LDA gives wurtzite GaP ((11-20) plane strained biaxially by +3%, remaining dimensions unchanged) an energy relative to the unstrained cell of 23.58 meV/atom and a mean in-plane stress, positive in tension of 5.906 GPa.
PET-OMat-S (machine-learned potential) predicts that Si2CGe (space group I-42d) (-1.5% biaxial strain in the (001) plane) has a volume of 14.8 Å³/atom.
r²SCAN gives triclinic Ag2HPS4 (space group P1) a static dielectric constant of 8.6.
PET-OMAD-S (machine-learned potential) predicts that orthorhombic AlBNP (space group Pmc2_1) (remark: without LO-TO splitting) has a highest zone-center phonon of 857 cm-1.
GGA-PBEsol predicts that trigonal Mg6Se5O (space group P31m) has a static dielectric constant of 8.0.
r²SCAN gives Al2BP2As (space group P3m1) (-1% biaxial strain in the (10-10) plane) (remark: without LO-TO splitting) a highest zone-center phonon of 712 cm-1.
r²SCAN gives orthorhombic AlAuCaSr (space group Amm2) (at the lattice parameters of SrCaAuZn) an electron-phonon coupling constant λ of 0.497 and an electrons' mean free path at 300 K of 4.663 nm.
GGA-PBEsol gives tetragonal CuAuHf (space group P4/nmm) a volume of 16.4 Å³/atom.
PBEsol+SOC predicts that trigonal Ta2TiCN2 (space group P3m1) has a calculated band gap of 0.00 eV.
GGA-PBEsol predicts that B5P2AsSb2 (space group R3m) has a shear modulus (Hill average) of 112.6 GPa, a Young's modulus (Hill average) of 262.6 GPa, an elastic constant C11 of 287.9 GPa, an elastic constant C12 of 54.70 GPa and an elastic constant C13 of 42.22 GPa.
Experiment gives PbS0.5Se0.5 (alloy, Fm-3m) a band gap of 0.33 eV (300 K). HSE predicts that rhombohedral ordered PbS0.5Se0.5 (space group R-3m) has a calculated smallest direct gap of 0.846 eV.
In the lab, unstrained CdSe (sphalerite, F-43m) shows a band gap of 1.7 eV (300 K, direct). SCAN+rVV10 gives zinc-blende CdSe (space group F-43m) (+1.2% biaxial strain in the (110) plane) a calculated band gap of 0.82 eV.